formula & symmetry & system & functional & volume [Å³/atom] & experiment \\
\hline
GaAlO3 & No. 33 & - & r2SCAN & 10 & - \\
PbTaF7 & No. 4 & - & r2SCAN & 18 & - \\
RbLaO2 & No. 194 & - & r2SCAN & 20 & RbLaO2 (R-3m): volume 19.82 Å³/atom (diffraction) \\
YPt2Si2 & No. 129 & - & r2SCAN & 17 & - \\
SrNiGe & No. 62 & - & r2SCAN & 23 & volume 22.71 Å³/atom (293 K, diffraction) \\
Pd6Ge2P & P-62m & - & BEEF-vdW & 15 & - \\
Ta2Ir3B5 & Imm2 & - & r2SCAN & 11 & - \\
Ac2Ni8In2H & No. 5 & no spin & r2SCAN & 15 & - \\
K2NaLu3O6 & No. 12 & - & r2SCAN & 15 & - \\
Y2AlSi2 & Immm & - & r2SCAN & 20 & volume 20.17 Å³/atom (diffraction) \\
CaGaSiH & No. 156 & - & r2SCAN+rVV10 & 17 & volume 17.26 Å³/atom (diffraction) \\
Heusler MgPd2In & - & - & r2SCAN & 17 & - \\